A two-dimensional structure of Cl2 Ni1 O8 (strained +0.5% along both in-plane axes) was studied in RPBE+U, where its maximum local spin moment equals 1.841 μB.

Within r2SCAN, Cr1 Li1 O8 W2 (#15) is found to have a maximum local spin moment of 2.840 μB.

NaCl-type NdS ([001] axis strained uniaxially by +1.2%) was studied in HSE06, where its maximum local spin moment equals 3.044 μB.

K2 Mn8 O17 (#12) was studied in r2SCAN, where its maximum local spin moment equals 3.010 μB.

Within HSEsol, Pt1 S2 Se2 V1 (#12) is found to have a maximum local spin moment of 1.615 μB.

Mn1 P1 Se3 (#148) (+1.5% shear deformation between [11-20] and [1-100]) was studied in LDA, where its maximum local spin moment equals 4.506 μB. Experimentally, Mn1 P1 Se3 (R-3) has an ordered moment of 4.67 μB (for Mn, give or take 0.15, at 15 K, by neutron total scattering, on a powder).

Co1 Na1 O6 V2 (#12) was studied in PBE+U, where its maximum local spin moment equals 1.020 μB.

Li2 Ni2 O6 Te1 (#12) was studied in r2SCAN, where its maximum local spin moment equals 1.660 μB.

Ag2 Ni1 Pd1 (#47) ((010) biaxial strain, ε = +0.8%) was studied in RPBE, where its maximum local spin moment equals 0.455 μB, its strain-induced change in total energy equals 0.543 meV per atom and its ⟨σ_∥⟩ (tension positive) equals 0.642 GPa.

Within PBE, Ga2 In2 Lu1 Mn1 (#63) is found to have a maximum local spin moment of 3.260 μB.

Within r2SCAN, CsCo2Ta3O10 (P4/mmm) is found to have a maximum local spin moment of 2.700 μB.

Within rev-vdW-DF2, Fe4 Mn1 V1 (#187) ((0001) biaxial strain, ε = +1.5%) (remark: doubtful) is found to have a maximum local spin moment of 2.923 μB.

Within HSE06, F1 Ga1 Mn1 O5 Sr2 (#47) (+4.5% shear deformation between [100] and [001]) (remark: not the ground state) is found to have a maximum local spin moment of 2.531 μB.

Within PBE+U, Ba1 Eu2 S7 Zr2 (#139) is found to have a maximum local spin moment of 6.730 μB.

Within PBE+U, HgP2Cr2O8 (Fddd) is found to have a maximum local spin moment of 3.690 μB.

Ni4TiPbO8 (F-43m) (on the lattice of Ni4TiGeO8) was studied in PBEsol, where its maximum local spin moment equals 1.407 μB.

Within PBE, F6 Hf1 Mn1 (#225) is found to have a maximum local spin moment of 4.233 μB.

spinel Ni2GeO4 was studied in LDA, where its maximum local spin moment equals 1.527 μB. In the lab, Ni2GeO4 (Fd-3m) shows an ordered moment of 2.2 μB (spinel, for Ni, neutron diffraction).

Within PBE+U, B2 O8 V1 Zn3 (#26) is found to have a maximum local spin moment of 1.070 μB.

Cd4 Cr6 O13 (#217) was studied in r2SCAN, where its maximum local spin moment equals 2.860 μB.

V3Ni2Si (Fd-3m) was studied in PBE, where its maximum local spin moment equals 0.000 μB.

Within PBE, Al1 Ba2 Ni2 (#43) is found to have a maximum local spin moment of 0.000 μB.

Bi1 Co2 O6 Ti1 (#146) was studied in r2SCAN, where its maximum local spin moment equals 2.503 μB.

F6 Fe1 Li1 Rb2 (#164) was studied in PBEsol, where its maximum local spin moment equals 4.048 μB.